First-principles data

compound, space group, case, method, cell volume per atom [Å3/atom], measured
hexagonal cadmium sulfide, "P63mc, #186", +1% biaxial strain in the (10-10) plane, DFT (PBEsol), 25.0, unstrained CdS (F-43m): volume 24.81 Å³/atom (diffraction)